Computed values

We ran r²SCAN on Mg$_3$SiTe in Pm$\bar{3}$m, cubic and found that its a is 5.018 Å, its density ρ is 3.004 g/cc, its mean nearest-neighbor separation is 2.717 Å and its average distance from Si to its 6 nearest neighbors is 2.509 Å.
When a 2D form of NbS$_2$Br$_2$ in C2/m, monoclinic (2 layers) is calculated with HSE06+D3, the mean nearest-neighbor separation is 2.374 Å, the out-of-plane distance between the outermost atoms is 10.73 Å and the mean interlayer distance is 6.704 Å.
When a cobalt-on-nickel substitution (5-fold site) in La$_2$PtNi$_3$As$_4$ in C222, orthorhombic (1 in 9) is calculated with r²SCAN, the a is 6.085 Å, the b is 6.086 Å, the unit-cell parameter c is 9.529 Å, the average nearest-neighbor distance at the 5-coordinate dopant site is 2.353 Å and the volumetric strain based on volume per atom is -0.344 %.
When Au$_2$Ag$_3$ in Immm, orthorhombic is calculated with r²SCAN, the density of states within about 0.2 eV of the Fermi energy is 0.248 states/eV per atom.
We ran LDA on MoFe$_2$Al(1 1 0) in Fm$\bar{3}$m, cubic (8.2 Å film) (remark: not the ground state) and found that its calculated VBM–CBM gap is 0.00 eV.
When HgBiAs(11$\bar{2}$0) in P3m1, trigonal (6.1 Å film) is calculated with HSE06, the calculated minimum vertical band gap is 0.968 eV.
When La$_5$RuSe$_4$ in I4/m, tetragonal is calculated with r²SCAN, the density of states within about 0.2 eV of the Fermi energy is 0.807 states/eV per atom.
When the neutral hydrogen interstitial in Cd$_8$S$_3$Se$_3$Te$_2$ in Pm, monoclinic (32-atom cell, from the pure elements) is calculated with HSE06 (remark: doubtful: it includes the strain energy of another functional's geometry), the energy of formation is 1.94 eV.
When a 2D form of InGaSTe in R3m, rhombohedral (1 layer) is calculated with TM (remark: doubtful), the CBM depth below vacuum is 4.25 eV.
When a (110)-oriented film of Zr$_5$In$_3$ (about 8 Å thick ({101} on the underlying tetragonal axes), with Ga for the outermost In) is calculated with HSE12, the calculated VBM–CBM gap is 0.00 eV.
When YCo2Ir3 in Cmmm is calculated with PBEsol, the formation energy is -0.21 eV atom⁻¹.
We ran PET-OMAD-S (machine-learned potential) on Zr$_2$TiVN$_4$ in R3m, rhombohedral and found that its second-order elastic constant C$_{44}$ is 182.7 GPa, its ν$_H$ is 0.270, its polycrystalline P-wave velocity is 8.055 km/s, its speed of sound (shear waves, polycrystal) is 4.523 km/s and its θ$_D$ from elastic constants is 688.7 K.
We ran SevenNet-l3i5 (machine-learned potential) on In$_2$Ga$_2$As$_3$Sb in Cm, monoclinic and found that its volume per atom is 28.4 Å³/atom.
When a neutral Zn-on-Ru antisite in RuPtZnAl in F-43m (32-atom cell, from the pure elements) is calculated with r²SCAN (remark: doubtful), the energy of formation is 0.39 eV.
We ran optB88-vdW on Zr$_8$IrPt$_{15}$Ag$_8$ in I$\bar{4}$m2, tetragonal and found that its density of states within about 0.4 eV of the Fermi energy is 0.374 states/eV per atom.
We ran HSE12 on GeP in R3m, rhombohedral (remark: doubtful) and found that its calculated VBM–CBM gap is 0.60 eV. In experiments on GeP (C2/m), the band gap is 0.9 eV.
We ran r²SCAN on the (010) surface of Ti5Sb in Cmmm (6.5 Å film) and found that its γ$_{surf}$ is 2.26 J m-2.
When neutral antisite platinum on the silver sublattice in PtAgF$_6$ in R$\bar{3}$, rhombohedral (32-atom cell) is calculated with r²SCAN, the density of states within about 0.4 eV of the Fermi energy is 0.631 states/eV per atom.
We ran vdW-DF2 on Hf$_2$Nb$_2$Zn in I4/mmm, tetragonal (remark: doubtful: it includes the strain energy of another functional's geometry) and found that its formation energy is -0.09 eV atom⁻¹.
We ran MACE-MPA-0 (machine-learned potential) on the neutral carbon interstitial in La$_2$IrPt$_3$Si$_4$ in P$\bar{4}$m2, tetragonal (40-atom cell, from the pure elements) and found that its energy of formation is 2.39 eV.
When the (100) surface of AgAl in P4/nmm (4.3 Å film) is calculated with r2SCAN+D3(BJ)+SOC, the work function φ is 4.28 eV.
When Pb3Sn2S2Se3 in R3m is calculated with r2SCAN+rVV10+SOC (remark: doubtful: the gap is so narrow that the bands may be crossed or inverted), the calculated VBM–CBM gap is 0.13 eV.
We ran rSCAN on ZnPbSe$_2$ in P4/mmm, tetragonal (remark: doubtful) and found that its n at 589 nm is 4.778.
We ran HSE06 on a (010)-oriented film of PtAg$_3$ (about 8 Å thick ({110} on the underlying cubic axes)) (remark: doubtful) and found that its density of states within about 0.2 eV of the Fermi energy is 0.172 states/eV per atom.
We ran r²SCAN on a neutral missing arsenic atom (next to 3 Al and 1 Ga) in Ga$_2$AlB$_2$As$_5$ in R3m, rhombohedral (30-atom cell, from the pure elements) and found that its energy of formation is 2.97 eV.
When a 2D form of ZrSn$_2$Se$_6$ in P$\bar{3}$1m, trigonal (2 layers) is calculated with r2SCAN+D3(BJ), the calculated VBM–CBM gap is 0.63 eV.
When a neutral missing cadmium atom in ilmenite CdSnO$_3$ (40-atom cell) is calculated with AM05, the M$_{tot}$ per cell is 2 μ_B and the maximum site-projected spin moment is 0.152 μ_B.
When a neutral Cu-on-Se antisite (3-fold site) in Pt4CuSe8 in R-3m (26-atom cell, from the pure elements) is calculated with BEEF-vdW (remark: doubtful: it includes the strain energy of another functional's geometry), the energy of formation is 1.79 eV.
When YCo$_2$Ga$_2$ in I4/mmm, tetragonal is calculated with HSE06 (remark: doubtful: it includes the strain energy of another functional's geometry), the formation energy is -0.22 eV atom⁻¹.
We ran vdW-DF2 on Ca3PCl3 in Pm-3m and found that its polycrystalline P-wave velocity is 5.838 km/s, its speed of sound (shear waves, polycrystal) is 3.459 km/s and its θ$_D$ from elastic constants is 378.1 K.
When Ta2AuAl in I4/mmm is calculated with PBEsol, the density of states within about 0.2 eV of the Fermi energy is 0.557 states/eV per atom, the ⟨v$_F$⟩ is 4.680 10⁵ m/s, the Voigt–Reuss–Hill shear modulus is 54.14 GPa, the polycrystalline Young's modulus (Hill) is 148.5 GPa, the second-order elastic constant C$_{11}$ is 225.1 GPa and the second-order elastic constant C$_{12}$ is 215.2 GPa.
We ran r2SCAN+D3(BJ)-ATM on AlBiO4 in Cmmm and found that its calculated VBM–CBM gap is 0.49 eV.